First-principles data

CrPt2Sn in Fm-3m by MACE-MPA-0 (machine-learned potential) (remark: not the ground state) => elastic stiffness coefficient c11 116.8 GPa, elastic stiffness coefficient c12 167.5 GPa, elastic stiffness coefficient c44 53.63 GPa
MgCu2SiSe4 in Pmn21, +4.5% biaxial strain in the (010) plane by r2SCAN => longest center-to-vertex distance in the Si coordination polyhedron 2.346 Å, out-of-plane strain ε⊥ for the (010) orientation -3.744 %
Hg5STe4 in Imm2, +1% biaxial strain in the (010) plane by GAM => cell volume per atom 37.5 Å3/atom
SnGe4S3Te2 in R3m, +2.4% biaxial strain in the (0001) plane by PBEsol (remark: doubtful: the gap is so narrow that the bands may be inverted) => electron effective mass 0.12 m₀
B1 La1 Pd3 in Pm3̄m by MACE-MPA-0 (machine-learned potential) => cell volume per atom 17.1 Å3/atom [measured: volume = 15.13 Å³/atom (diffraction)]
TiPdGe in Pnma, +0.5% uniaxial strain along [001] by r2SCAN => cell volume per atom 15.5 Å3/atom [measured: unstrained TiPdGe (P-62m): volume = 15.52 Å³/atom (293 K, diffraction)]
Ba1 Pb2 Te3 in P3̄m1, -0.5% biaxial strain parallel to (0001) by AM05 => calculated minimum direct band gap 1.256 eV
Ag1 F6 Rb1 in R3̄m by optB88-vdW (remark: doubtful) => reciprocal of the direction-averaged inverse hole effective mass 4.000 m₀
Al5 Cu2 Ni2 Rh1 in P4mm, -0.5% biaxial strain parallel to (001) by r2SCAN => out-of-plane strain ε⊥ for the (001) orientation 0.644 %
C2 Cu1 K2 O6 in Fdd2 by HSE06 => cell volume per atom 14.5 Å3/atom [measured: volume = 14.11 Å³/atom (diffraction)]
Lu6O3N2 in C2/m, +0.75% biaxial strain in the (100) plane by HSE12 => calculated E_gap 0.00 eV
Cs1 Na1 Pd1 Si2 in P6̄m2 by HSE06 => calculated E_gap 0.87 eV